[r2SCAN+D3(BJ)] Ga2InP3 (P63mc), neutral antisite gallium on the phosphorus sublattice (next to 4 Ga), 36-atom cell (remark: doubtful): cell spin magnetic moment = 0.301 μ_B, highest spin moment of any atom = 0.025 μ_B
[DFT-PBE] Ca5Sr(100) surface (C2/m), 6.5 Å film: average nearest-neighbour interatomic distance = 3.786 Å, film thickness t from the outermost nuclear positions = 3.584 Å, closest atom–atom distance = 3.751 Å
[MACE-MPA-0+D3(BJ) (machine-learned potential)] AlIn2Ga3N6 (Cm): longitudinal wave speed cL in a polycrystal = 6.618 km/s, transverse elastic wave velocity in the polycrystal = 3.706 km/s, ΘD (elastic) = 529.0 K
[DFT-PBE] Pt2Zr2GeSi (R3m), substitutional gold on the platinum site (next to 1 Ge, 3 Si and 4 Zr), 1 in 8 (remark: doubtful): cell spin magnetic moment = 0.266 μ_B, highest spin moment of any atom = 0.015 μ_B
[DFT-PBEsol] ZnCd3Se3Te (P3m1), substitutional antimony on the tellurium site, 1 in 4 (remark: doubtful: the moment doesn't fit the electron count, so bands are partly filled on this k-mesh): cell spin magnetic moment = 0.557 μ_B, highest spin moment of any atom = 0.107 μ_B
[DFT-PBE] Ge11Si3 (P1), substitutional antimony on the germanium site (site 6 of 11), 1 in 22: calculated widest band gap in the vicinity of the Fermi level = 0.247 eV, calculated E_gap (HOMO-LUMO) = 0.000 eV
[PBE+D3(BJ)] WMoS4 (P-3m1), substitutional indium on the tungsten site, 1 in 8: calculated widest band gap in the vicinity of the Fermi level = 0.269 eV, calculated E_gap (HOMO-LUMO) = 0.000 eV [expt.: undoped WMoS4 (alloy, P63/mmc): band gap 1.4 eV (photoluminescence at ambient conditions)]
[WC] Mo3TaN4(10-10) surface (P-3m1), 12.3 Å film: density of states N(E) averaged over approximately EF ± 0.2 eV = 0.456 states/eV per atom
[PBE+D3(BJ)] In4AsP3 (P-43m): enthalpy of formation = -0.19 eV per atom
[DFT-HSE06] hexagonal diamond elemental silicon(11-20) surface, 11.4 Å film, hydrogen-capped: IP = 5.03 eV
[MACE-MPA-0 (machine-learned potential)] SnCSi6 (Pm): B0 = 75 GPa
[SCAN] Sn2GeSeTe2 (P3m1), neutral antisite germanium on the tellurium sublattice (next to 3 Ge and 3 Sn), 24-atom cell: calculated E_gap (HOMO-LUMO) = 0.000 eV
[HSE06@PBE] InGaP2 (P3m1), (11-20) surface, 4.0 Å film: E_vac − E_CBM = 3.53 eV
[Stillinger-Weber (force field)] Cd10SeSTe8 (Cm): VRH shear modulus G = 21.97 GPa, Young's modulus (Voigt–Reuss–Hill average) = 56.73 GPa, highest zone-center phonon frequency of the computed cell = 327.7 cm^-1, mixing energy relative to Cd5SeTe4 and Cd5STe4 in the R3m structure = -0.398 meV atom⁻¹, Poisson's ratio (Voigt–Reuss–Hill average) = 0.291, longitudinal wave speed cL in a polycrystal = 3.587 km/s
[vdW-DF] alpha-quartz SiO2 (P3221), (0001) surface, 5.5 Å film: surface energy σ = 2.36 J m-2 [expt.: SiO2 (quartz, P3121): mean surface energy 0.78 J/m² (powder)]
[DFT-r2SCAN] 4H-Ge (P63/mmc), neutral Ge vacancy (site 2 of 2), 32-atom cell, from the pure elements (remark: doubtful): E_f = 2.58 eV